Simulation summary

Formula, Space group, System, Method, Result, measured
hexagonal PdAs, No. 194, -, GGA-PBEsol, formation energy from the elements -0.32 eV/atom, -
hexagonal CaAgSb, No. 186, -, "r²SCAN, at 300 K with vibrations", r2SCAN volume at 300 K including vibrational effects 25.54 Å3/atom, CaAgSb (Pnma): volume = 24.75 Å³/atom (diffraction)
rhombohedral TiGeO3, No. 148, -, "an independent-particle absorption spectrum (r²SCAN, shifted to HSE06's gap)", birefringence at a wavelength of 589 nm 0.216; n at 589 nm 2.41; calculated energy of the absorption threshold above the fundamental gap 0.49 eV, -
triclinic dimagnesium diborate, -, -, "r²SCAN, of the electrons alone, at long wavelengths", birefringence 0.077; refractive index 1.641, "Mg2B2O5 (suanite, P21/c): refractive index = 1.639 (at 589 nm, biaxial crystal)"
LiWO3, Pm-3m, -, "r²SCAN, from the Fermi surface", average unscreened plasma frequency 5.43 eV, -
HBO2, P21, -, HSE, calculated smallest direct gap 9.11 eV, -
FePS, P21/c, -, r²SCAN, fractional four-phonon contribution to the inverse lifetime of heat-carrying phonons at 300 K from Boltzmann transport theory at the r2SCAN level 5 %, -
trigonal Zr3CN2, No. 164, "wavelength: 800, thickness: 10", "PBEsol, from the optical spectrum", plasma frequency of the conduction electrons 7.17 eV, -
tetragonal CaPbS2, No. 123, -, "r²SCAN, averaged at 300 K", mean hole effective mass mh* 0.14 mₑ, -
KB3O5, C2, -, r²SCAN+rVV10, cell volume per atom 11.3 Å3/atom, -
tetragonal YHgTlPb, No. 131, -, r²SCAN, cell volume per atom 26.1 Å3/atom, -
tetragonal NaInGeTe4, No. 82, -, r²SCAN+rVV10, cell volume per atom 34.8 Å3/atom, -
orthorhombic Cs2Te (caesium telluride), No. 62, -, r²SCAN, formation energy from the elements -1.24 eV/atom, "formation enthalpy = -363 kJ/mol (at 298.15 K, by solution calorimetry)"
Li2Ga2Te3S, C2, -, r²SCAN, ρ_calc 4.33 g/cm3; E_hull (compound itself excluded from the hull) 19 meV per atom; atomisation energy per atom 3.16 eV/atom, -
tetragonal LuSbTe, No. 129, -, linear response in PBEsol, λe-ph 0.35, -
cubic Na32O15, No. 229, -, r²SCAN, ρ_calc 2.38 g/cm3; E_hull (compound itself excluded from the hull) 25 meV per atom; atomisation energy per atom 2.91 eV/atom, -
SrRhIr, Imma, -, r²SCAN, magnetic moment per atom 0.00 Bohr magnetons per atom, -
Nb2O5, P2/m, -, HSE, cell volume per atom 12.1 Å3/atom, Nb2O5 (C2/c): volume = 11.91 Å³/atom (diffraction)
rhombohedral MnRhIrSi, No. 166, -, GGA-PBE, cell volume per atom 13.5 Å3/atom, -
AgLuSe2, P212121, -, "r²SCAN, averaged at 300 K", mean hole effective mass mh* 0.62 mₑ, -
orthorhombic HgICl, No. 25, -, HSE06+D3, magnetic moment per atom 0.00 Bohr magnetons per atom, -
trigonal Ti2Re, No. 164, -, "r²SCAN, from the Fermi surface", average unscreened plasma frequency 4.40 eV, -
cubic K2PoI6, No. 225, -, r²SCAN+rVV10, calculated smallest direct gap 1.99 eV, -
hexagonal TlZrN2, No. 194, -, r²SCAN, majority-minus-minority spin polarisation of the current 0.0 %, -